SevenNet-0 (machine-learned potential) run on strontium zirconium lead oxide (Sr2ZrPbO6) (space group C2/m) finished: lowest Γ-point phonon frequency excluding acoustic modes (imaginary reported as negative) = 47.42 cm^-1
DFT-HSE06 run on CaMgO4 (space group P-1), P-1 order with 58% unlike pairs finished: atomic volume = 11.2 Å^3/atom
v2-sregTM run on cobalt platinum nickel silicide (CoPt3Ni2Si3) (space group Imm2) finished: electronic density of states near the Fermi level (within about 0.2 eV) = 0.667 states/eV per atom
DFT-HSE06 run on iron titanium silicide (Fe4TiSi3) (space group P4/mmm), ε_biax = +2% in the (001) plane, all other strains zero finished: theoretical band gap Eg = 1.05 eV
LDA+SOC run on body-centered cubic tantalum finished: electronic density of states near the Fermi level (within about 0.2 eV) = 1.349 states/eV per atom, Fermi velocity averaged over the Fermi surface = 6.003 10⁵ m/s
rVV10 run on C30H12O4 (space group P-1), at 4 GPa finished: a-axis lattice constant = 8.518 Å, b-axis lattice constant = 9.105 Å, lattice constant c = 11.30 Å, ρ_calc = 1.914 g/cm3, mean NN distance = 1.219 Å, shortest C nearest-neighbour distance = 1.079 Å [observed: C30H12O4 (P-1): a = 9.009, b = 9.437, c = 12.056 Å (single crystal, 298 K, synchrotron single-crystal X-ray diffraction, on the paper's own axes)]
DFT (LDA) run on MoAs2 (molybdenum diarsenide) (space group C2/m), ε_biax = +3.6% in the (001) plane, all other strains zero finished: electronic density of states near the Fermi level (within about 0.2 eV) = 0.483 states/eV per atom
DFT-r2SCAN run on Au-Ag-Pd-In compound AuAgPd2In2 (space group P3m1), under biaxial strain of +1% in the (0001) plane finished: (0001) out-of-plane strain = -0.743 %
DFT-r2SCAN run on rubidium cesium ruthenium fluoride (Rb2CsRuF6) (space group Fm-3m) finished: ρ_calc = 4.076 g/cm3, mean NN distance = 2.344 Å, a-axis lattice constant = 9.456 Å, mean bond length between the Cs site and its 6 nearest neighbours = 2.730 Å
BEEF-vdW run on Ru6Cd5P (space group Immm), at 20 GPa finished: electronic density of states near the Fermi level (within about 0.4 eV) = 1.036 states/eV per atom, spin polarization near the Fermi level = -4.19 %, maximum spin magnetic moment on a single atom = 0.434 Bohr magnetons
PET-OMat-S+D3(BJ) (machine-learned potential) run on Na2GeN2 (space group C2/m) finished: arithmetic mean of the Voigt and Reuss shear moduli = 19.59 GPa, modulus of elasticity (Hill average) = 50.92 GPa, polycrystalline Poisson's ratio ν (Hill average) = 0.299, polycrystalline P-wave velocity = 4.734 km s⁻¹, speed of sound (shear waves, polycrystal) = 2.534 km s⁻¹, ΘD (elastic) = 334.7 K
SevenNet-0 (machine-learned potential) run on Ta2Ca3O3S4 (space group P6_3) finished: formation energy = -2.12 eV/atom